formula  space group  case  experimental value  functional  result
Ca2N2S  C2/c  at 8 GPa  -  r²SCAN  lattice constant a 13.06 Å; lattice constant b 3.738 Å; lattice constant c 6.592 Å; density 2.984 g/cm³; mean distance to the nearest neighbour 1.940 Å; shortest distance from N to its first shell of neighbours 1.237 Å
BaAg2SnSe3Te  P1  -  -  r²SCAN  lattice constant a 6.737 Å; lattice constant b 6.765 Å; lattice constant c 6.894 Å; density 5.760 g/cm³; mean distance to the nearest neighbour 2.682 Å; shortest distance from Te to its first shell of neighbours 2.680 Å
SnNb3Se6Te2  P3m1  at 4.5 GPa  -  r2SCAN+rVV10  lattice constant a 3.529 Å; lattice constant c 24.71 Å; density 7.021 g/cm³; mean distance to the nearest neighbour 2.650 Å; mean distance from the Nb site to its 6 nearest neighbours 2.626 Å
Al3NiHf2  R-3m  -  -  r²SCAN  lattice constant a 5.215 Å; lattice constant c 12.30 Å; density 8.542 g/cm³; mean distance to the nearest neighbour 2.680 Å
AlGaRh2Fe2Ti2  P-4m2  -  -  r²SCAN  lattice constant a 4.190 Å; lattice constant c 5.927 Å; density 8.139 g/cm³; mean distance to the nearest neighbour 2.562 Å; shortest distance from Rh to its first shell of neighbours 2.558 Å; longest distance from Rh to its first shell of neighbours 2.574 Å
LaTiNi2Ge2  P-3m1  +2% biaxial strain in the (0001) plane  -  r²SCAN  lattice constant a 4.191 Å; lattice constant c 7.004 Å; density 7.005 g/cm³; mean distance to the nearest neighbour 2.602 Å; shortest distance from Ge to its first shell of neighbours 2.445 Å; longest distance from Ge to its first shell of neighbours 2.812 Å
GaTi2C MAX phase  P63/mmc  -1.2% uniaxial strain along [0001]  unstrained GaTi2C (MAX phase, P63/mmc): a = 3.07, c = 13.52 Å  r²SCAN  lattice constant a 3.078 Å; lattice constant c 13.20 Å; density 5.442 g/cm³; mean distance to the nearest neighbour 2.282 Å; shortest distance from Ga to its first shell of neighbours 2.799 Å; longest distance from Ga to its first shell of neighbours 3.078 Å
IrCoGe2  P21  -0.8% uniaxial strain along [001]  -  r²SCAN  lattice constant a 4.798 Å; lattice constant b 4.812 Å; lattice constant c 4.780 Å; density 11.93 g/cm³; mean distance to the nearest neighbour 2.342 Å; shortest distance from Co to its first shell of neighbours 2.307 Å
ZnIr3V2  P4/mmm  at 4.5 GPa  -  r²SCAN  lattice constant a 2.797 Å; lattice constant c 10.38 Å; density 15.23 g/cm³; mean distance to the nearest neighbour 2.594 Å; shortest distance from Ir to its first shell of neighbours 2.560 Å; longest distance from Ir to its first shell of neighbours 2.797 Å
Ga4As3Bi  P-43m  -  -  r²SCAN  lattice constant a 5.840 Å; density 5.941 g/cm³; mean distance to the nearest neighbour 2.511 Å
Mg3Al2SiO8  Cm  -0.5% biaxial strain in the (010) plane  -  r²SCAN  lattice constant a 16.54 Å; lattice constant b 3.026 Å; lattice constant c 5.518 Å; density 3.418 g/cm³; mean distance to the nearest neighbour 1.837 Å; shortest distance from Mg to its first shell of neighbours 1.874 Å
Co2Ge  Pnma  +1.6% uniaxial strain along [010]  Co2Ge (orthorhombic Co2Si-type, Pnma): a = 5.02, b = 3.82, c = 7.26 Å (XRD, on the paper's own axes); unstrained Co2Ge (hexagonal, P63/mmc): density 8.91 g/cm³  GGA-PBEsol  lattice constant a 4.935 Å; lattice constant b 3.831 Å; lattice constant c 7.084 Å; density 9.448 g/cm³; mean distance to the nearest neighbour 2.354 Å; shortest distance from Ge to its first shell of neighbours 2.334 Å
CsRb2Ag3As2  R-3m  -  -  HSE  lattice constant a 6.329 Å; lattice constant c 21.98 Å; density 5.078 g/cm³; mean distance to the nearest neighbour 2.977 Å; shortest distance from As to its first shell of neighbours 2.550 Å; longest distance from As to its first shell of neighbours 2.550 Å
CdPb6STe6  R3m  -1% biaxial strain in the (0001) plane  -  r²SCAN  lattice constant a 4.474 Å; lattice constant c 78.18 Å; density 7.915 g/cm³; mean distance to the nearest neighbour 3.155 Å; shortest distance from Cd to its first shell of neighbours 3.068 Å; longest distance from Cd to its first shell of neighbours 3.073 Å
VIn3O7  R3m  -1% biaxial strain in the (0001) plane  -  HSE  lattice constant a 8.580 Å; lattice constant c 7.606 Å; density 5.213 g/cm³; mean distance to the nearest neighbour 1.885 Å; shortest distance from In to its first shell of neighbours 2.043 Å; longest distance from In to its first shell of neighbours 2.281 Å
Te  R-3  at 1.5 GPa  Te (rhombic) at ambient pressure: density 6.24 g/cm³ (293 K)  HSE06+D3  lattice constant a 12.13 Å; lattice constant c 4.582 Å; density 6.533 g/cm³; mean distance to the nearest neighbour 2.804 Å; mean distance from the Te site to its 2 nearest neighbours 2.804 Å